Formula  Space group  System  Method  Calculated smallest direct gap [eV]  expt.
La2SSe2  P-6m2  +1.2% biaxial strain in the (10-10) plane  GW (G0W0 from PBE)  2.476  -
MoTe2  -  two-dimensional (2D) nanosheet, +2.4% uniaxial strain along a shortest lattice vector  GGA-PBEsol  1.121  -
MgBr2  R-3m  -  GW (G0W0 from PBEsol)  6.501  MgBr2 (P-3m1): band gap = 8.2 eV
ordered Zr0.5Hf0.5O2  P2/c  -  HSE06  5.821  -
SnZrPb2O6  R3m  -  LDA  2.950  -
LuAlS3  C2/m  -  RPBE  1.905  -
Zr2HfS6  -  two-dimensional (2D) nanosheet, +0.75% uniaxial strain in its plane, at right angles to a shortest lattice vector  HSE06@PBE  2.272  -
sinoite (Si2N2O)  -  -1.2% uniaxial strain along [010]  PBE0@PBE  7.170  -
CdZn4Se5  I-4m2  +2.4% biaxial strain in the (001) plane  HSEsol  1.730  Cd0.2Zn0.8Se (alloy, zincblende, F-43m): band gap = 2.37 eV (film, 300 K, spectroscopic ellipsometry)
Al3In3PAs5  P3m1  -  r²SCAN  1.164  -
Mo2ZrO8  P-3m1  -  HSE06@PBE  4.981  -
SnSi6C7  R3m  -2% biaxial strain in the (0001) plane  SCAN  2.399  -
ordered MoS1.5Se0.5  -  two-dimensional (2D) nanosheet, +2.4% biaxial strain in its plane  HSE06@PBE  1.780  -
W3MoS8  Pmm2  -1% biaxial strain in the (010) plane  PBE+D3(BJ)  1.352  Mo0.25W0.75S2 (alloy, P63/mmc): band gap = 2.27 eV (1 layer, 300 K, scanning tunnelling spectroscopy)
NaCl-type RbBr  -  -  LDA  4.030  band gap = 7.4 eV (rocksalt)
TiSi3O8  P3m1  +2.4% uniaxial strain along [1-100]  HSE06  6.157  -
ordered Cd0.25Zn0.75O  P-4m2  -  LAK  0.801  Cd0.25Zn0.75O (alloy, P63mc): band gap = 2.46 eV (film, near-band-edge luminescence)
ordered Ge1.5Si1.5N4  Cc  -  HSE06+D3(BJ)  5.029  -
AlB7N8  Cmm2  -1.5% uniaxial strain along [100], other dimensions held  HSE06@PBE  5.499  -
Ga6PAs5  P3m1  +2.4% biaxial strain in the (10-10) plane, other dimensions held  r²SCAN  0.610  -
ordered Hf0.75Zr0.25O2  Amm2  -1.6% uniaxial strain along [100]  r2SCAN+rVV10  4.996  -
metacinnabar (HgS)  -  -  HSE06  0.247  HgS (F-43m): optical gap = 0.54 eV (film, absorption edge from transmission and reflection)
CdLi2SiS4  I-4  -3% uniaxial strain along [001]  PBE+D3(BJ)  3.505  unstrained CdLi2SiS4 (orthorhombic, Pmn21): band gap = 3.76 eV
PbPTe3  P2_1/c  -  GGA-PBEsol  0.621  -
Ga2CS  P3m1  -  GW (G0W0 from LDA)  1.689  -
SnSi2O6  C222  on the lattice of GeSi2O6  GGA-PBE  3.397  -
ordered Sb2S1.5Se0.5Te  -  two-dimensional (2D) nanosheet, -1.2% uniaxial strain in its plane, at right angles to a shortest lattice vector  HSE06@PBE  1.349  -
Na2SeO  P31m  on the lattice of Na2SO  GGA-PBE  1.094  -
ordered Sn0.125Si0.375Ge0.5  P-43m  -2.25% biaxial strain in the (111) plane, other dimensions held  r2SCAN+rVV10  0.341  -
AlNaCs2F6  Fm-3m  -  r²SCAN  8.067  -
BaSr3HF7  Amm2  -  HSE06@PBE  6.033  -
AgCu3Br4  P-43m  -  GFN1-xTB (tight binding)  2.100  -